DFT results

DFT-HSE06 gives ordered Mg₀.₂₅Cd₀.₇₅Te [P4̄m2] a theoretical band gap of 1.9 eV. HISS predicts that WC-type zirconium monosulfide has a frequency of the lowest Γ-point optical mode (negative values denote imaginary frequencies) of 329.7 cm⁻¹. DFT-r2SCAN predicts that zinc-blende gallium mononitride (under biaxial strain of +2.4% in the (110) plane) has a mean atomic volume of 12 Å³ per atom. In the lab, unstrained GaN (P63mc) shows a volume of 11.52 Å³/atom (diffraction). SevenNet-0 (machine-learned potential) gives Na₂InBi [Cmcm] (remark: without LO-TO splitting) a highest phonon wavenumber at q = 0 (without LO–TO splitting) of 125 cm⁻¹. DFT-PBEsol predicts that Fe₅Si [C2/m] has a mean atomic volume of 11 Å³ per atom. PET-OMat-S (machine-learned potential) gives TiIr₂Ga [Fm3̄m] a mean atomic volume of 15 Å³ per atom. DFT-r2SCAN predicts that InAlPSb [Pmm2] (on the lattice of InAlAsSb) has a frequency of the lowest Γ-point optical mode (negative values denote imaginary frequencies) of 40.24 cm⁻¹. DFT-HSE06 gives SrLaO₄ [Cm] an electronic DOS in a window of about ±0.2 eV centered on the Fermi energy of 0.445 states/eV per atom. DFT-r2SCAN predicts that Ba4Zr3PbO12 [Im-3m] (-1.6% uniaxial strain along [111]) has a mean atomic volume of 15 Å³ per atom. DFT-PBEsol predicts that InGaAl₂P₄ [P4̄2m] has a direction-averaged n(0) of 3.089. DFT (LDA) gives hexagonal magnesium diboride a mean atomic volume of 9 Å³ per atom. Experiment gives MgB2 (P6/mmm) a volume of 9.68 Å³/atom (diffraction). r²SCAN+rVV10 predicts that Ag2HfBr2Cl4 [C2/m] has a mean atomic volume of 26 Å³ per atom. PBEsol+D3(BJ) predicts that Be₂C₃ [Pnnm] has a conduction-band effective mass of 0.34 m_e. DFT (LDA) gives Fe₄ZnGa₃Al₄ [Imm2] (remark: doubtful: it includes the strain energy of another functional's geometry) an enthalpy of mixing ΔH_mix from the I4mm end members FeGaAl and FeZnAl of 4.958 meV per atom. DFT-HSE06 gives Sc3As2S [P-3m1] a theoretical band gap of 0.0 eV. WC predicts that Nb₁₁Ru [Immm] has an electronic DOS in a window of about ±0.4 eV centered on the Fermi energy of 1.121 states/eV per atom. PET-OMAD-S (machine-learned potential) gives Mg₂AsN₃ [Cmc2₁] a formation energy of -0.6 eV atom⁻¹. DFT-r2SCAN predicts that CsRbOsO₂F₄ [Cm] (under biaxial strain of -1.5% in the (001) plane) has a frequency of the lowest Γ-point optical mode (negative values denote imaginary frequencies) of 56.74 cm⁻¹, a relative permittivity εr (electronic contribution, averaged over directions) of 2.594 and a direction-averaged n(0) of 1.611. PBEsol+SOC predicts that NaAgFeBr₄ [P2/m] has an electronic DOS in a window of about ±0.4 eV centered on the Fermi energy of 0.470 states/eV per atom, a maximum spin magnetic moment on a single atom of 3.484 μ_B and a maximum magnitude of the site-projected orbital moment of 0.144 μ_B. DFT-HSE06 predicts that ordered Mg₀.₅Hg₀.₅S [P3m1] has a theoretical Eg^dir of 1.510 eV. DFT-r2SCAN predicts that PtCu2Ga [P4/mmm] has a ρ of 12.39 g/cm3, an average nearest-neighbour interatomic distance of 2.618 angstrom, a cell length a of 3.703 angstrom, a c-axis length of 3.831 angstrom and a mean distance d_avg of the 12 nearest atoms from the Pt site of 2.649 angstrom. DFT-r2SCAN gives strontium gallate (SrGa₂O₄) [Fd3̄m] a theoretical band gap of 2.7 eV. Measurements on SrGa2O4 (phase not stated) find an optical gap of 4.7 eV (optical absorption). DFT (LDA) predicts that MgHgIrCu₃ [R3m] has an electronic DOS in a window of about ±0.4 eV centered on the Fermi energy of 0.418 states/eV per atom and an enthalpy of mixing ΔH_mix from the R3̄m end members Mg₂IrCu₃ and Hg₂IrCu₃ of -43.33 meV per atom. PET-OMat-S (machine-learned potential) predicts that Li2CaZnSb2 [P-4m2] has a formation energy of -0.5 eV atom⁻¹. TM gives Si₂SeO₃ [C2] a formation energy of -2.2 eV atom⁻¹. SevenNet-l3i5 (machine-learned potential) gives TiW₃ [Immm] a formation energy of -0.1 eV atom⁻¹. r²SCAN+D3(BJ)-ATM gives CaS2 [C2/c] a frequency of the lowest Γ-point optical mode (negative values denote imaginary frequencies) of 97.53 cm⁻¹, a relative permittivity εr (electronic contribution, averaged over directions) of 5.919 and a direction-averaged n(0) of 2.433. DFT-HSE06 gives Hf₂AlN₃ [Immm] an electronic DOS in a window of about ±0.2 eV centered on the Fermi energy of 0.192 states/eV per atom. DFT-HSE06 predicts that CsLiZnO₂ [P3m1] has a theoretical Eg^dir of 3.365 eV. DFT-PBEsol gives Ba₂CdH₆ [P3̄m1] (fixed Ba₂MgH₆ cell) (remark: without LO-TO splitting) a highest phonon wavenumber at q = 0 (without LO–TO splitting) of 1206 cm⁻¹. r²SCAN+D3(BJ) gives Al₄P₂AsSb [Amm2] a harmonic mean of the directional hole effective masses of 0.276 m_e. DFT-PBEsol predicts that HfV₂WO₁₀ [P4] (remark: doubtful) has a relative permittivity εr (electronic contribution, averaged over directions) of 5.459 and a direction-averaged n(0) of 2.337.